compound  space group  case  lab value  functional  remark  electron effective mass m* [m₀]
layered perovskite Li$_2$O$_7$SrTa$_2$  I4/mmm  -  -  DFT (PBEsol)  -  0.41
CdMgO$_4$Zn$_2$  Pm  1 + 1 superlattice  -  DFT (PBE)  -  0.16
α-SSn  -  -  electron mass 0.45 m_e (density-of-states, approximate)  rev-vdW-DF2  -  0.19
LaMgO$_4$Sc  I4mm  1 + 1 superlattice  -  r2SCAN meta-GGA  -  0.65
CdHgSe$_2$Te$_2$Zn$_2$  Pc  2 + 2 superlattice  -  r2SCAN meta-GGA  -  0.07
CdMgSe$_4$Zn$_2$  P3m1  -  -  revPBE  -  0.11
GaIn$_3$S$_2$SeTe  P3m1  3 + 3 superlattice  -  r2SCAN+D3(BJ)  -  0.20
wurtzite InP  -  -  InP (P63mc): electron mass 0.078 m_e (nanostructure, along c, magneto-photoluminescence up to 29 T)  DFT (PBE)  -  0.04
O$_3$ScY  P3m1  1 + 1 superlattice  -  r2SCAN meta-GGA  -  0.96
2H-Se$_2$W  P6$_3$/mmc  -  -  GFN1-xTB (tight binding)  -  0.56
zinc-blende AlAs  F-43m  -  electron mass 0.34 m_e (300 K, density-of-states, per valley)  PBE+D3(BJ)  -  0.32
HfO$_4$Zr  Pmma  2 + 2 superlattice  -  DFT (PBEsol)  -  0.66
BrCs$_2$I  P4/mmm  1 + 1 superlattice  -  PBE+D3(BJ)  -  0.29
HfO$_8$Sn$_2$Zr  P2$_1$  2 + 2 superlattice  -  DFT (PBEsol)  -  0.39
BrClCuLi  Pm  1 + 1 superlattice  -  PBE+D3  -  0.29
Hf$_2$O$_8$SnZr  Cmmm  2 + 2 superlattice  -  DFT (PBE)  -  0.60
AlGaN$_2$  Pmn2$_1$  2 + 2 superlattice  -  DFT (PBE)  -  0.23
SSeSr  Cmmm  1 + 1 superlattice  -  DFT (PBEsol)  -  0.67
Hf$_2$KLaO$_6$  Pmm2  -  -  optB88-vdW  -  0.91
SSe$_3$Sn$_4$  Pm  -  -  rev-vdW-DF2  -  0.18
Na$_2$S$_3$Sb$_2$Te  Cm  -  -  MS2  -  0.24
CdCs$_2$I$_6$Sn  P4/m  -  -  AM05  -  0.36
Al3Ga3P2As4  P-4m2  1 + 1 superlattice  -  DFT (PBE)  doubtful  0.16
K$_2$PtS$_2$  Immm  -  -  DFT-LDA  -  0.62